Calculated properties

compound, symmetry, case, method, remark, V/N [A^3/atom], lab value
S, #67, at 1.5 GPa, PET-OMat-S+D3(BJ) (machine-learned potential), doubtful: it relaxed to a cell whose proportions differ from the given one's by over 8%, 20.9, S (Fddd) at ambient pressure: volume = 25.78 Å³/atom (diffraction)
La-Ni-Zn compound LaNi3Zn2, #65, -, r2SCAN+rVV10, -, 15.0, -
Mo-Ag compound Mo3Ag, #65, -, SCAN, -, 15.9, -
ordered CsO4I0.5Br0.5, #119, +1% biaxial strain in the (001) plane, LDA, -, 19.9, -